[rigid-ion Morse (force field)] cubic SrTiO3 (space group Pm-3m), +1.5% biaxial strain in the (001) plane, other dimensions held: strain energy = 6.120 meV/atom, mean in-plane stress (negative in compression) = 5.195 GPa
[optB88-vdW] Li2WO4 (space group Fd-3m), -2.4% equibiaxial strain in (001): volume per atom = 10.8 Å3/atom; vs experiment: unstrained Li2WO4 (C2/c): volume 10.36 Å³/atom (diffraction)
[GGA-PBEsol] Mn2CoO3 (space group Immm), -2.4% biaxial strain in the (001) plane, other dimensions held: total magnetic moment per atom = 1.82 μB/atom
[HSE] Mo2Se3Te (space group Pmn2_1): calculated energy band gap = 1.18 eV; vs experiment: Mo2Se3Te (alloy, P63/mmc): optical gap 1.42 eV (1 layer, photoluminescence peak)
[PET-OMAD-S (machine-learned potential)] GaAl6BSb8 (space group P-42m): C44 = 37.10 GPa, VRH Poisson's ratio = 0.274, hardness (Vickers, empirical estimate) = 4.398 GPa, longitudinal wave speed cL in a polycrystal = 4.509 km s⁻¹, shear sound speed (polycrystalline) = 2.517 km s⁻¹, elastic Debye temperature θD = 276.5 K
[GGA-PBE] Co3Pt2Cu2 (space group I4/mmm): total magnetic moment per atom = 0.82 μB/atom
[LDA] HfZr2TiO8 (space group Pm), -1% uniaxial strain along [001]: harmonic mean of the directional hole effective masses = 2.342 m₀, strain energy = 0.241 meV/atom, uniaxial stress (tension positive) = -0.392 GPa
[PET-OMAD-S (machine-learned potential)] Si-III, +1% equibiaxial strain in (001): lowest optical phonon frequency at Γ (imaginary shown as negative) = 102.2 cm-1
[MACE-MPA-0 (machine-learned potential)] SiGe (space group Pmma), +1.2% equibiaxial strain in (100): strain energy = 3.092 meV/atom, mean in-plane stress (negative in compression) = 1.868 GPa
[LAK] simple cubic Sb (remark: doubtful): DOS near EF (about ±0.2 eV) = 0.480 states/eV per atom
[PET-MAD-S 1.6 (machine-learned potential)] spinel LiTi2O4 (space group Fd-3m), +4.5% equibiaxial strain in (001): volume per atom = 10.9 Å3/atom; vs experiment: unstrained LiTi2O4 (Fd-3m): volume 10.55 Å³/atom (diffraction)
[LDA] Ti2GaAl (space group P4/mmm), +1.5% equibiaxial strain in (001): DOS near EF (about ±0.2 eV) = 0.774 states/eV per atom, strain energy = 4.326 meV/atom, mean in-plane stress (negative in compression) = 2.784 GPa
[GGA-PBEsol] luzonite AlGa3As4 (space group P-43m): calculated energy band gap = 0.41 eV; vs experiment: Ga0.75Al0.25As (alloy, F-43m): band gap 1.81 eV (film, 300 K, direct, reflectivity)
[PET-MAD-S 1.6 (machine-learned potential)] Hf5CN4 (space group C2/m), -1.5% uniaxial strain along [010]: volume per atom = 11.7 Å3/atom
[PET-MAD-S 1.6 (machine-learned potential)] KGeI3 (space group Pm-3m): K0 = 19 GPa
[PBE+D3(BJ)] α-quartz SiO2, -1.5% equibiaxial strain in (11-20): conduction-band effective mass = 0.49 m₀; vs experiment: SiO2 (amorphous): electron mass 0.5 m_e (film, tunnelling effective mass, thermally grown thin oxide, Fowler-Nordheim tunnelling)